DFT results

Compound	Symmetry	System	Theory	Result	expt.
WYN$_{3}$	Pnma	temperature: 300	Boltzmann equation in PET-MAD, on a structure that the potential relaxed and DFT didn't	mean LTC at 300 K (phonon Boltzmann equation, machine-learned force field) 4.92 W m⁻¹ K⁻¹; maximum directional lattice thermal conductivity κ$_{lat}$ at T = 300 K (BTE with MLIP force constants) 6.63 W m⁻¹ K⁻¹; MLIP-BTE phonon thermal conductivity at 300 K, minimised over all directions 3.06 W m⁻¹ K⁻¹; κ$_{L}$ anisotropy (max/min) at 300 K from the phonon BTE with an ML potential 2.17; MLIP-BTE average κ$_{lat}$ at 300 K with no isotope scattering 4.92 W m⁻¹ K⁻¹; average phonon linewidth as a percentage of frequency at 300 K from a BTE calculation with a machine learning potential (MLP) 3.19 %	-
Bi$_{6}$PbO$_{12}$	P$\bar{1}$	temperature: 300	Boltzmann equation in PET-MAD, on a structure that the potential relaxed and DFT didn't	mean LTC at 300 K (phonon Boltzmann equation, machine-learned force field) 1.03 W m⁻¹ K⁻¹; maximum directional lattice thermal conductivity κ$_{lat}$ at T = 300 K (BTE with MLIP force constants) 1.26 W m⁻¹ K⁻¹; MLIP-BTE phonon thermal conductivity at 300 K, minimised over all directions 0.88 W m⁻¹ K⁻¹; κ$_{L}$ anisotropy (max/min) at 300 K from the phonon BTE with an ML potential 1.43; MLIP-BTE average κ$_{lat}$ at 300 K with no isotope scattering 1.03 W m⁻¹ K⁻¹; average phonon linewidth as a percentage of frequency at 300 K from a BTE calculation with a machine learning potential (MLP) 7.45 %	-
Ni$_{3}$B$_{2}$O$_{6}$	Pnnm	temperature: 300, grain: 20	Boltzmann equation in PET-OMat, on a structure that the potential relaxed and DFT didn't	mean LTC at 300 K (phonon Boltzmann equation, machine-learned force field) 9.39 W m⁻¹ K⁻¹; maximum directional lattice thermal conductivity κ$_{lat}$ at T = 300 K (BTE with MLIP force constants) 10.08 W m⁻¹ K⁻¹; MLIP-BTE phonon thermal conductivity at 300 K, minimised over all directions 9.01 W m⁻¹ K⁻¹; κ$_{L}$ anisotropy (max/min) at 300 K from the phonon BTE with an ML potential 1.12; MLIP-BTE average κ$_{lat}$ at 300 K with no isotope scattering 9.62 W m⁻¹ K⁻¹; average phonon linewidth as a percentage of frequency at 300 K from a BTE calculation with a machine learning potential (MLP) 1.48 %	-
Al2As4GeHg	I-42m, no. 121	temperature: 300, grain: 50	Boltzmann equation in PET-MAD, on a structure that the potential relaxed and DFT didn't	mean LTC at 300 K (phonon Boltzmann equation, machine-learned force field) 8.14 W m⁻¹ K⁻¹; maximum directional lattice thermal conductivity κ$_{lat}$ at T = 300 K (BTE with MLIP force constants) 8.66 W m⁻¹ K⁻¹; MLIP-BTE phonon thermal conductivity at 300 K, minimised over all directions 7.10 W m⁻¹ K⁻¹; κ$_{L}$ anisotropy (max/min) at 300 K from the phonon BTE with an ML potential 1.22; MLIP-BTE average κ$_{lat}$ at 300 K with no isotope scattering 8.22 W m⁻¹ K⁻¹; average phonon linewidth as a percentage of frequency at 300 K from a BTE calculation with a machine learning potential (MLP) 0.77 %	-
CdIn2SnP4	I-4	temperature: 300	Boltzmann equation in PET-MAD, on a structure that the potential relaxed and DFT didn't	mean LTC at 300 K (phonon Boltzmann equation, machine-learned force field) 25.93 W m⁻¹ K⁻¹; maximum directional lattice thermal conductivity κ$_{lat}$ at T = 300 K (BTE with MLIP force constants) 26.39 W m⁻¹ K⁻¹; MLIP-BTE phonon thermal conductivity at 300 K, minimised over all directions 25.00 W m⁻¹ K⁻¹; κ$_{L}$ anisotropy (max/min) at 300 K from the phonon BTE with an ML potential 1.06; MLIP-BTE average κ$_{lat}$ at 300 K with no isotope scattering 27.05 W m⁻¹ K⁻¹; average phonon linewidth as a percentage of frequency at 300 K from a BTE calculation with a machine learning potential (MLP) 0.38 %	-
LiCoO2	Fd-3m, No. 227	temperature: 300	Boltzmann equation in PET-MAD, on a structure that the potential relaxed and DFT didn't	mean LTC at 300 K (phonon Boltzmann equation, machine-learned force field) 14.51 W m⁻¹ K⁻¹; maximum directional lattice thermal conductivity κ$_{lat}$ at T = 300 K (BTE with MLIP force constants) 14.51 W m⁻¹ K⁻¹; MLIP-BTE phonon thermal conductivity at 300 K, minimised over all directions 14.51 W m⁻¹ K⁻¹; κ$_{L}$ anisotropy (max/min) at 300 K from the phonon BTE with an ML potential 1.00; MLIP-BTE average κ$_{lat}$ at 300 K with no isotope scattering 14.62 W m⁻¹ K⁻¹; average phonon linewidth as a percentage of frequency at 300 K from a BTE calculation with a machine learning potential (MLP) 1.60 %	LiCoO2 (R-3m): thermal conductivity 4 W/(m K) (polycrystal, 280 K, steady-state)
GaBO3	R-3c	temperature: 300	Boltzmann equation in PET-MAD, on a structure that the potential relaxed and DFT didn't	mean LTC at 300 K (phonon Boltzmann equation, machine-learned force field) 15.39 W m⁻¹ K⁻¹; maximum directional lattice thermal conductivity κ$_{lat}$ at T = 300 K (BTE with MLIP force constants) 16.27 W m⁻¹ K⁻¹; MLIP-BTE phonon thermal conductivity at 300 K, minimised over all directions 14.95 W m⁻¹ K⁻¹; κ$_{L}$ anisotropy (max/min) at 300 K from the phonon BTE with an ML potential 1.09; MLIP-BTE average κ$_{lat}$ at 300 K with no isotope scattering 15.69 W m⁻¹ K⁻¹; average phonon linewidth as a percentage of frequency at 300 K from a BTE calculation with a machine learning potential (MLP) 1.20 %	-
Sc$_{3}$Cu$_{3}$Te$_{2}$Se$_{4}$	P31m	temperature: 300	Boltzmann equation in PET-MAD, on a structure that the potential relaxed and DFT didn't	mean LTC at 300 K (phonon Boltzmann equation, machine-learned force field) 2.37 W m⁻¹ K⁻¹; maximum directional lattice thermal conductivity κ$_{lat}$ at T = 300 K (BTE with MLIP force constants) 2.61 W m⁻¹ K⁻¹; MLIP-BTE phonon thermal conductivity at 300 K, minimised over all directions 1.89 W m⁻¹ K⁻¹; κ$_{L}$ anisotropy (max/min) at 300 K from the phonon BTE with an ML potential 1.39; MLIP-BTE average κ$_{lat}$ at 300 K with no isotope scattering 2.38 W m⁻¹ K⁻¹; average phonon linewidth as a percentage of frequency at 300 K from a BTE calculation with a machine learning potential (MLP) 3.70 %	-
Ga$_{4}$NaK$_{3}$O$_{8}$	P2$_{1}$/c	temperature: 300	Boltzmann equation in PET-MAD, on a structure that the potential relaxed and DFT didn't	mean LTC at 300 K (phonon Boltzmann equation, machine-learned force field) 1.68 W m⁻¹ K⁻¹; MLIP-BTE average κ$_{lat}$ at 300 K with no isotope scattering 1.68 W m⁻¹ K⁻¹; average phonon linewidth as a percentage of frequency at 300 K from a BTE calculation with a machine learning potential (MLP) 3.92 %; MLIP-BTE ratio of four-phonon to total scattering for heat-conducting modes at T = 300 K 12.0 %; MLIP-BTE mean free path Λ$_{50}$ at 50% thermal conductivity accumulation at 300 K 15.2 nm	-
ordered Mg$_{0.5}$Cd$_{0.5}$S	P$\bar{4}$m2	temperature: 300	Boltzmann equation in PET-MAD, on a structure that the potential relaxed and DFT didn't	mean LTC at 300 K (phonon Boltzmann equation, machine-learned force field) 7.98 W m⁻¹ K⁻¹; maximum directional lattice thermal conductivity κ$_{lat}$ at T = 300 K (BTE with MLIP force constants) 9.69 W m⁻¹ K⁻¹; MLIP-BTE phonon thermal conductivity at 300 K, minimised over all directions 4.57 W m⁻¹ K⁻¹; κ$_{L}$ anisotropy (max/min) at 300 K from the phonon BTE with an ML potential 2.12; MLIP-BTE average κ$_{lat}$ at 300 K with no isotope scattering 8.33 W m⁻¹ K⁻¹; average phonon linewidth as a percentage of frequency at 300 K from a BTE calculation with a machine learning potential (MLP) 0.94 %	-
AlKNd2O5	I4/mcm, no. 140	temperature: 300	Boltzmann equation in PET-OMat, on a structure that the potential relaxed and DFT didn't	mean LTC at 300 K (phonon Boltzmann equation, machine-learned force field) 2.69 W m⁻¹ K⁻¹; maximum directional lattice thermal conductivity κ$_{lat}$ at T = 300 K (BTE with MLIP force constants) 3.19 W m⁻¹ K⁻¹; MLIP-BTE phonon thermal conductivity at 300 K, minimised over all directions 2.45 W m⁻¹ K⁻¹; κ$_{L}$ anisotropy (max/min) at 300 K from the phonon BTE with an ML potential 1.30; MLIP-BTE average κ$_{lat}$ at 300 K with no isotope scattering 2.71 W m⁻¹ K⁻¹; average phonon linewidth as a percentage of frequency at 300 K from a BTE calculation with a machine learning potential (MLP) 2.89 %	-
Hf$_{2}$N$_{2}$S	P$\bar{3}$m1	temperature: 300	Boltzmann equation in PET-MAD, on a structure that the potential relaxed and DFT didn't	mean LTC at 300 K (phonon Boltzmann equation, machine-learned force field) 12.05 W m⁻¹ K⁻¹; maximum directional lattice thermal conductivity κ$_{lat}$ at T = 300 K (BTE with MLIP force constants) 14.06 W m⁻¹ K⁻¹; MLIP-BTE phonon thermal conductivity at 300 K, minimised over all directions 8.02 W m⁻¹ K⁻¹; κ$_{L}$ anisotropy (max/min) at 300 K from the phonon BTE with an ML potential 1.75; MLIP-BTE average κ$_{lat}$ at 300 K with no isotope scattering 12.17 W m⁻¹ K⁻¹; average phonon linewidth as a percentage of frequency at 300 K from a BTE calculation with a machine learning potential (MLP) 1.08 %	-
V$_{3}$CsTe$_{2}$O$_{12}$	P6$_{3}$	temperature: 300	Boltzmann equation in PET-MAD, on a structure that the potential relaxed and DFT didn't	mean LTC at 300 K (phonon Boltzmann equation, machine-learned force field) 1.71 W m⁻¹ K⁻¹; maximum directional lattice thermal conductivity κ$_{lat}$ at T = 300 K (BTE with MLIP force constants) 1.74 W m⁻¹ K⁻¹; MLIP-BTE phonon thermal conductivity at 300 K, minimised over all directions 1.65 W m⁻¹ K⁻¹; κ$_{L}$ anisotropy (max/min) at 300 K from the phonon BTE with an ML potential 1.06; MLIP-BTE average κ$_{lat}$ at 300 K with no isotope scattering 1.77 W m⁻¹ K⁻¹; average phonon linewidth as a percentage of frequency at 300 K from a BTE calculation with a machine learning potential (MLP) 1.81 %	-
PtS	P42/m	temperature: 300	Boltzmann equation in PET-MAD, on a structure that the potential relaxed and DFT didn't	mean LTC at 300 K (phonon Boltzmann equation, machine-learned force field) 34.36 W m⁻¹ K⁻¹; maximum directional lattice thermal conductivity κ$_{lat}$ at T = 300 K (BTE with MLIP force constants) 36.06 W m⁻¹ K⁻¹; MLIP-BTE phonon thermal conductivity at 300 K, minimised over all directions 30.94 W m⁻¹ K⁻¹; κ$_{L}$ anisotropy (max/min) at 300 K from the phonon BTE with an ML potential 1.17; MLIP-BTE average κ$_{lat}$ at 300 K with no isotope scattering 36.99 W m⁻¹ K⁻¹; average phonon linewidth as a percentage of frequency at 300 K from a BTE calculation with a machine learning potential (MLP) 0.15 %	-
Pd$_{4}$NiO$_{5}$	Cccm	temperature: 300	Boltzmann equation in PET-MAD, on a structure that the potential relaxed and DFT didn't	mean LTC at 300 K (phonon Boltzmann equation, machine-learned force field) 48.38 W m⁻¹ K⁻¹; maximum directional lattice thermal conductivity κ$_{lat}$ at T = 300 K (BTE with MLIP force constants) 54.97 W m⁻¹ K⁻¹; MLIP-BTE phonon thermal conductivity at 300 K, minimised over all directions 40.58 W m⁻¹ K⁻¹; κ$_{L}$ anisotropy (max/min) at 300 K from the phonon BTE with an ML potential 1.35; MLIP-BTE average κ$_{lat}$ at 300 K with no isotope scattering 54.69 W m⁻¹ K⁻¹; average phonon linewidth as a percentage of frequency at 300 K from a BTE calculation with a machine learning potential (MLP) 0.36 %	-
PtNiS$_{2}$	Pmna	temperature: 300	Boltzmann equation in PET-MAD, on a structure that the potential relaxed and DFT didn't	mean LTC at 300 K (phonon Boltzmann equation, machine-learned force field) 29.14 W m⁻¹ K⁻¹; maximum directional lattice thermal conductivity κ$_{lat}$ at T = 300 K (BTE with MLIP force constants) 33.29 W m⁻¹ K⁻¹; MLIP-BTE phonon thermal conductivity at 300 K, minimised over all directions 25.12 W m⁻¹ K⁻¹; κ$_{L}$ anisotropy (max/min) at 300 K from the phonon BTE with an ML potential 1.33; MLIP-BTE average κ$_{lat}$ at 300 K with no isotope scattering 29.92 W m⁻¹ K⁻¹; average phonon linewidth as a percentage of frequency at 300 K from a BTE calculation with a machine learning potential (MLP) 0.43 %	-
Sn$_{2}$Dy$_{2}$O$_{7}$	Fd$\bar{3}$m	temperature: 300	Boltzmann equation in PET-OMat, on a structure that the potential relaxed and DFT didn't	mean LTC at 300 K (phonon Boltzmann equation, machine-learned force field) 2.49 W m⁻¹ K⁻¹; maximum directional lattice thermal conductivity κ$_{lat}$ at T = 300 K (BTE with MLIP force constants) 2.49 W m⁻¹ K⁻¹; MLIP-BTE phonon thermal conductivity at 300 K, minimised over all directions 2.49 W m⁻¹ K⁻¹; κ$_{L}$ anisotropy (max/min) at 300 K from the phonon BTE with an ML potential 1.00; MLIP-BTE average κ$_{lat}$ at 300 K with no isotope scattering 2.50 W m⁻¹ K⁻¹; average phonon linewidth as a percentage of frequency at 300 K from a BTE calculation with a machine learning potential (MLP) 4.65 %	-
ZnPt3O7	P-1	temperature: 300	Boltzmann equation in PET-MAD, on a structure that the potential relaxed and DFT didn't	mean LTC at 300 K (phonon Boltzmann equation, machine-learned force field) 44.88 W m⁻¹ K⁻¹; maximum directional lattice thermal conductivity κ$_{lat}$ at T = 300 K (BTE with MLIP force constants) 69.62 W m⁻¹ K⁻¹; MLIP-BTE phonon thermal conductivity at 300 K, minimised over all directions 8.76 W m⁻¹ K⁻¹; κ$_{L}$ anisotropy (max/min) at 300 K from the phonon BTE with an ML potential 7.95; MLIP-BTE average κ$_{lat}$ at 300 K with no isotope scattering 45.92 W m⁻¹ K⁻¹; average phonon linewidth as a percentage of frequency at 300 K from a BTE calculation with a machine learning potential (MLP) 0.50 %	-
ZnAl4P4S	R3m	temperature: 300, grain: 20	Boltzmann equation in PET-MAD, on a structure that the potential relaxed and DFT didn't	mean LTC at 300 K (phonon Boltzmann equation, machine-learned force field) 24.80 W m⁻¹ K⁻¹; maximum directional lattice thermal conductivity κ$_{lat}$ at T = 300 K (BTE with MLIP force constants) 30.61 W m⁻¹ K⁻¹; MLIP-BTE phonon thermal conductivity at 300 K, minimised over all directions 13.18 W m⁻¹ K⁻¹; κ$_{L}$ anisotropy (max/min) at 300 K from the phonon BTE with an ML potential 2.32; MLIP-BTE average κ$_{lat}$ at 300 K with no isotope scattering 25.23 W m⁻¹ K⁻¹; average phonon linewidth as a percentage of frequency at 300 K from a BTE calculation with a machine learning potential (MLP) 0.61 %	-
Ga$_{2}$Mg$_{2}$BaN$_{4}$	C2/m	temperature: 300	Boltzmann equation in PET-MAD, on a structure that the potential relaxed and DFT didn't	mean LTC at 300 K (phonon Boltzmann equation, machine-learned force field) 8.08 W m⁻¹ K⁻¹; maximum directional lattice thermal conductivity κ$_{lat}$ at T = 300 K (BTE with MLIP force constants) 11.36 W m⁻¹ K⁻¹; MLIP-BTE phonon thermal conductivity at 300 K, minimised over all directions 5.67 W m⁻¹ K⁻¹; κ$_{L}$ anisotropy (max/min) at 300 K from the phonon BTE with an ML potential 2.00; MLIP-BTE average κ$_{lat}$ at 300 K with no isotope scattering 8.22 W m⁻¹ K⁻¹; average phonon linewidth as a percentage of frequency at 300 K from a BTE calculation with a machine learning potential (MLP) 1.50 %	-
BiLiRb$_{2}$O$_{3}$	P2$_{1}$3	temperature: 300	Boltzmann equation in PET-MAD, on a structure that the potential relaxed and DFT didn't	mean LTC at 300 K (phonon Boltzmann equation, machine-learned force field) 1.15 W m⁻¹ K⁻¹; maximum directional lattice thermal conductivity κ$_{lat}$ at T = 300 K (BTE with MLIP force constants) 1.15 W m⁻¹ K⁻¹; MLIP-BTE phonon thermal conductivity at 300 K, minimised over all directions 1.15 W m⁻¹ K⁻¹; κ$_{L}$ anisotropy (max/min) at 300 K from the phonon BTE with an ML potential 1.00; MLIP-BTE average κ$_{lat}$ at 300 K with no isotope scattering 1.15 W m⁻¹ K⁻¹; average phonon linewidth as a percentage of frequency at 300 K from a BTE calculation with a machine learning potential (MLP) 4.30 %	-
Hf$_{4}$PbSr$_{3}$Ge$_{4}$O$_{20}$	P2	temperature: 300	Boltzmann equation in PET-MAD, on a structure that the potential relaxed and DFT didn't	mean LTC at 300 K (phonon Boltzmann equation, machine-learned force field) 1.31 W m⁻¹ K⁻¹; maximum directional lattice thermal conductivity κ$_{lat}$ at T = 300 K (BTE with MLIP force constants) 1.66 W m⁻¹ K⁻¹; MLIP-BTE phonon thermal conductivity at 300 K, minimised over all directions 1.03 W m⁻¹ K⁻¹; κ$_{L}$ anisotropy (max/min) at 300 K from the phonon BTE with an ML potential 1.61; MLIP-BTE average κ$_{lat}$ at 300 K with no isotope scattering 1.32 W m⁻¹ K⁻¹; average phonon linewidth as a percentage of frequency at 300 K from a BTE calculation with a machine learning potential (MLP) 3.62 %	-
Ga2O3	Ia-3	temperature: 300	Boltzmann equation in PET-MAD, on a structure that the potential relaxed and DFT didn't	mean LTC at 300 K (phonon Boltzmann equation, machine-learned force field) 9.46 W m⁻¹ K⁻¹; maximum directional lattice thermal conductivity κ$_{lat}$ at T = 300 K (BTE with MLIP force constants) 9.46 W m⁻¹ K⁻¹; MLIP-BTE phonon thermal conductivity at 300 K, minimised over all directions 9.46 W m⁻¹ K⁻¹; κ$_{L}$ anisotropy (max/min) at 300 K from the phonon BTE with an ML potential 1.00; MLIP-BTE average κ$_{lat}$ at 300 K with no isotope scattering 9.49 W m⁻¹ K⁻¹; average phonon linewidth as a percentage of frequency at 300 K from a BTE calculation with a machine learning potential (MLP) 2.50 %	Ga2O3 (β, C2/m): thermal conductivity 0.2 W/(cm K)
NaGa4N4H	P3m1	temperature: 300	Boltzmann equation in PET-MAD, on a structure that the potential relaxed and DFT didn't	mean LTC at 300 K (phonon Boltzmann equation, machine-learned force field) 35.02 W m⁻¹ K⁻¹; MLIP-BTE average κ$_{lat}$ at 300 K with no isotope scattering 37.70 W m⁻¹ K⁻¹; average phonon linewidth as a percentage of frequency at 300 K from a BTE calculation with a machine learning potential (MLP) 0.55 %; relative coherence contribution to the lattice thermal conductivity at 300 K (BTE, machine-learned potential) 0.45 %; MLIP-BTE ratio of four-phonon to total scattering for heat-conducting modes at T = 300 K 7.7 %; MLIP-BTE mean free path Λ$_{50}$ at 50% thermal conductivity accumulation at 300 K 67.8 nm	-